FeMn4 in I4/m, at 4 GPa / HISS (remark: doubtful: the run may have ended in a false, metastable or unconverged electronic or spin state) / density of states within about 0.4 eV of the Fermi level 0.514 states/eV per atom / largest spin moment on one atom 4.514 μB
EuAgSn₃ in I4mm, no. 107 / PET-OMat-S (machine-learned potential) / lowest optical phonon at the zone centre (negative if imaginary) 22.81 cm⁻¹
Ag₂PbS₂Te in Imm2, no. 44 / r2SCAN / volume 28 Å³/atom
Na₂Ga₂SeTe₃ in C2, no. 5 / LDA / volume 30 Å³/atom
Sn₂Sb₂Te₄Se in Cm, no. 8 / PBEsol+D3(BJ) / energy of mixing from Sn2Sb2Se5 and Sn2Sb2Te5 in the Cm structure 14.56 meV/atom
HfAuGa in F-43m, no. 216 / PBEsol / mean electron effective mass 0.36 m_e
SiH₃Br in Cmc2₁, no. 36, at 1 GPa / MACE-MPA-0+D3(BJ) (machine-learned potential) / lowest optical phonon at the zone centre (negative if imaginary) 61.28 cm⁻¹
BaLaPd2 in P4/mmm / r2SCAN / density of states within about 0.2 eV of the Fermi level 0.527 states/eV per atom / mean Fermi velocity 4.904 10⁵ m/s / Drude plasma energy (mean over directions) 4.164 eV / Drude plasma energy (in the basal plane) 4.482 eV / Drude plasma energy (along c) 3.443 eV / resistivity times mean free path, ρλ (mean over directions) 16.79 10⁻¹⁶ Ω m²
EuCuGe₃ in I4mm, no. 107 / HSE06 / density of states within about 0.2 eV of the Fermi level 0.198 states/eV per atom / spin polarisation near the Fermi level 12.31 % / largest spin moment on one atom 6.972 μB
K₄Pb₂S₂TeSe in Pm, no. 6 / PBEsol / bulk modulus 14 GPa
Ga₂Al₂P₃Sb in C2, no. 5, at 6 GPa / HSE06 / lowest optical phonon at the zone centre (negative if imaginary) 88.17 cm⁻¹
Au₄PdSn₃ in Pmm2, no. 25 / r2SCAN / density of states within about 0.2 eV of the Fermi level 0.390 states/eV per atom
PdPt₃Zn₄ in P4/mmm, no. 123 / PET-OMAD-S (machine-learned potential) / lowest optical phonon at the zone centre (negative if imaginary) 51.13 cm⁻¹
MgSn2HgSe4 in P2/m / r2SCAN / density of states within about 0.2 eV of the Fermi level 0.209 states/eV per atom
1T-SnSSe, +1% uniaxial strain along [11-20] / DD-r2SCANH / theoretical band gap 1.7 eV; vs observed: SnSSe (alloy, P-3m1): band gap 1.59 eV (nanostructure, diffuse reflectance)
Sr₃Zn₂O₅ in Immm, no. 71 / MACE-MPA-0 (machine-learned potential) / formation energy -2.3 eV/atom
MgCdZn₂O₄ in I-4m2, no. 119, +2% biaxial strain in the (001) plane / PBEsol / theoretical band gap 0.4 eV
Nb₄S₃Se₅ in P3m1, no. 156, +1.2% uniaxial strain along [1-100] / rVV10 / volume 22 Å³/atom
Sc₂In₂YN₅ in C2/m, no. 12 / r2SCAN (remark: without LO-TO splitting) / highest zone-center phonon frequency 593 cm-1
ScZn₅ in F-43m, no. 216 / PBEsol (remark: without LO-TO splitting) / highest zone-center phonon frequency 294 cm-1
TiMnTe₄ in P-3m1, no. 164 / PBEsol+DMFT / largest lasting moment of a d shell in the paramagnet 3.092 μB / largest instantaneous moment of a d shell 3.326 μB
Ba₂Sc₂Ag₂SeS₅ in Cm, no. 8 / DD-RSH-CAM / theoretical band gap 1.9 eV
PtAlO₂ in R-3m, no. 166 / PBEsol / formation energy -2.0 eV/atom
B1 AlN, +2.4% biaxial strain in the (001) plane / r2SCAN / density 4.024 g/cm³ / mean distance to the nearest neighbour 1.983 Å / shortest distance from Al to its first shell of neighbours 1.983 Å / longest distance from Al to its first shell of neighbours 2.065 Å / strain normal to the (001) plane -1.689 %; vs observed: unstrained AlN (P63mc): density 3.255 g/cm³ (ceramic, 98-99.8% purity)
Ag2ZnGeS4 in I-42m / SG4 / volume 21 Å³/atom
ScClI2 in C2/m / PET-MAD-S 1.6+D3(BJ) (machine-learned potential) / shear modulus (Hill average) 6.64 GPa / Young's modulus (Hill average) 16.77 GPa / Poisson's ratio (Hill average) 0.263
BiSbIn₂S₆ in Pm, no. 6 / r2SCAN / mean electronic relative permittivity 9.108 / long-wavelength refractive index (mean over directions) 3.018
Cs₂HfBr₄I₂ in I4/mmm, no. 139 / r2SCAN / formation energy -1.9 eV/atom
ScHf₂Cu₃ in P4/mmm, no. 123 / HSE06 / theoretical band gap 0.0 eV
SrPbHf₂S₆ in Imm2, no. 44 / r2SCAN / volume 24 Å³/atom
thortveitite (Sc₂Si₂O₇) / HSE06 / theoretical band gap 6.4 eV
Ba₃Ti₂S₆ in I4/mmm, no. 139, +0.5% biaxial strain in the (001) plane / r2SCAN (remark: doubtful: the k-mesh, or the interpolation on it, may be too coarse) / lowest optical phonon at the zone centre (negative if imaginary) -87.78 cm⁻¹